First-principles data

cubic SrTiO3 in Pm-3m | DFT-PBE | ρ: 4.972 g/cm³ | nearest-neighbor distance averaged over all atoms: 2.135 Å | lattice parameter a: 3.942 Å | average Ti-site bond length (6 nearest neighbors): 1.971 Å [experimental value: density = 5118 kg/m³ (single crystal), a = 3.905 Å (cubic perovskite, single crystal, XRD)]
TaW$_2$Mo$_2$ in Fmm2, orthorhombic, [001], [100] shear strain component = +2.25% | EAM (force field) | total energy per atom referenced to zero strain: 3.089 meV/atom | τ: 2.732 GPa